Computed values

lithium hexafluorosilicate (space group P-31m) was studied in vdW-DF2, where its isotropic shear modulus μ (Hill approximation) equals 44.18 GPa, its E_Hill equals 109.4 GPa, its stiffness matrix element C11 equals 122.7 GPa, its stiffness matrix element C12 equals 35.65 GPa and its stiffness matrix element C13 equals 37.12 GPa.
Ca2AuZn3 (space group R-3m) was studied in TPSS, where its average DOS within approximately ±0.2 eV of the Fermi level equals 0.525 states/eV per atom.
Within HSE06, La2Y3Ta2O12 (space group C2/m) is found to have a mean atomic volume of 14.2 Å^3/atom.
matlockite-type bismuth oxyiodide was studied in rev-vdW-DF2, where its mean atomic volume equals 24.7 Å^3/atom. Experimentally, BiOI (P4/nmm) has a volume of 24.34 Å³/atom (295 K, diffraction).